Simulation summary

r²SCAN run on Au5CaBaSi2 (P4/mmm) finished: electric field gradient Vzz at Si = -0.09 ×10²¹ V/m²
r²SCAN run on AuCuMg4La2 (Amm2), 197Au Mössbauer spectrum finished: nuclear quadrupole splitting of Au = 3.42 mm/s, electric field gradient Vzz at Au = 32.3 ×10²¹ V/m², asymmetry parameter of the electric field gradient at Au = 0.02
HSE06 with spin–orbit coupling run on Sr2MgSbAs (Cmc21), electrons finished: peak thermoelectric power factor per relaxation time at 900 K for a thermopower magnitude of 100 μV/K or more = 28 ×10¹⁰ W/(m K² s)
r2SCAN with spin–orbit coupling run on ZnCo (P4/nmm) finished: magneto-crystalline anisotropy energy density K_MCA = -0.31 MJ/m³, magnetocrystalline anisotropy energy = -0.047 meV per magnetic atom
GW (G0W0 from r2SCAN) run on half-Heusler NiScSb (F-43m) finished: calculated band-gap energy = 0.46 eV; vs lab value: band gap 0.38 eV (Arrhenius fit of resistivity)
r²SCAN run on La8RuRhPt2 (P2/m) finished: electric field gradient Vzz at Pt = -34.1 ×10²¹ V/m², asymmetry parameter of the electric field gradient at Pt = 0.65
r²SCAN run on wolframite-type magnesium tungsten oxide (P2/c) finished: root-mean-square displacement of tungsten along the c axis at 298 K = 0.052 angstrom
r2SCAN+rVV10 shifted to the HSE06 gap run on PuMgBr4 (P2/m) finished: linear absorption coefficient (direct transitions, 589 nm) = 13 per μm
r²SCAN run on Sr3Pd3Zn8 (Immm) finished: elastic stiffness C22 = 36.5 GPa
r2SCAN+rVV10 with HSE06 band edges run on Ba2OTe (P4/nmm), substitutional La on the Ba site (La(Ba)), 2a site (0.75, 0.25, 0), most favorable growth conditions for the defect (remark: further charges may be stable) finished: formation energy in the +1 charge state with the Fermi level at the valence band maximum = -2.53 eV, formation energy in the 0 charge state with the Fermi level at the valence band maximum = 0.06 eV
r²SCAN run on LaNi3Ir2 (Cmmm) finished: electric field gradient Vzz at Ir = -22.8 ×10²¹ V/m², asymmetry parameter of the electric field gradient at Ir = 0.44
r2SCAN+rVV10 run on Cmcm Zr3AlN(010) on I41md NbAs(001) (remark: the work of separation and contact potential missed their lab checks) finished: work of interfacial separation = 3.22 J/m², contact potential difference Φ(Zr3AlN) − Φ(NbAs) = -0.41 eV